First-principles data

GGA-PBEsol gives oP10-iron tetraboride (at a pressure of 5 GPa) a lattice parameter a of 4.446 Å, a lattice parameter b of 5.257 Å, a unit-cell parameter c of 2.973 Å, a ρ_calc of 4.736 g/cc, an average nearest-neighbour interatomic distance of 1.753 Å and a shortest Fe nearest-neighbour distance of 1.985 Å. In experiments on FeB4 (orthorhombic Pnnm), a = 4.579, b = 5.298, c = 2.999 Å (single crystal X-ray diffraction, on the paper's own axes).

GFN1-xTB (tight binding) predicts that ordered Ge0.5Si2.5N4 (Pm, no. 6) (-0.75% strain applied along the [001] axis) has an average volume per atom of 11.5 Å³/atom.

vdW-DF-C09 gives baddeleyite-type titanium(IV) oxide an average volume per atom of 9.6 Å³/atom. Experiment gives it a volume of 8.68 Å³/atom (diffraction).

PBE+D3(BJ) gives ordered Zr0.5Ti0.5I4 (P2, no. 3) (remark: doubtful) a CBM effective mass of 2.56 m_e.

MACE-MPA-0 (machine-learned potential) predicts that TiIrSi2 (P4/mmm) (remark: doubtful: it relaxed to a cell whose proportions differ from the given one's by over 8%) has a minimum optical phonon frequency ω_min at the Γ point (imaginary modes negative) of 115.2 1/cm.

GGA-PBE predicts that beryllium difluoride (P6222, no. 180) (remark: doubtful: it includes the strain energy of another functional's geometry) has a total energy with respect to the P3121 structure of 0.42 meV atom⁻¹.

GGA-PBE gives TaNb6C7 (R-3m, no. 166) an average volume per atom of 11.3 Å³/atom.

GGA-PBEsol predicts that ordered Ge0.7Si0.3 (R3m, no. 160) (biaxial ε∥ = +3%, (0001) plane) has a strain perpendicular to the (0001) plane of -1.181 %.

LAK gives HfMoN2 (P-6m2, no. 187) (at a pressure of 3 GPa) a D(E) averaged from about 0.2 eV below to about 0.2 eV above EF of 0.218 states/eV per atom and an average Fermi velocity of 2.070 10⁵ m/s.

HSE gives SnSiGe2 (P3m1) (P3m1 order with 33% unlike pairs) (remark: doubtful: it includes the strain energy of another functional's geometry) a relative energy vs. the P3m1 ordering with 17% heteroatomic pairs of 1.533 meV atom⁻¹.

GGA-PBEsol gives VAlSe3 (R32, no. 155) an average volume per atom of 19.8 Å³/atom.

LDA gives cadmium germanium diphosphide (R3m, no. 160) (remark: doubtful) an average Fermi velocity of 3.710 10⁵ m/s.

GW (G₀W₀@PBEsol) predicts that antifluorite dilithium telluride (Fm-3m, no. 225) has a calculated Eg (direct) of 4.545 eV.

SevenNet-0+D3(BJ) (machine-learned potential) gives ordered InP0.2As0.8 (R3m, no. 160) a θD from the mean sound velocity of 214.9 K.

GGA-PBEsol gives TaP (P63/mmc) (at 7.5 GPa) a calculated bandgap energy of 0.00 eV. As measured, TaP (I41md) at ambient pressure has a band gap of 0 eV (metallic, no gap).

HSE06@PBE predicts that Cs2Al2SO3 (R-3m, no. 166) has a calculated bandgap energy of 4.69 eV.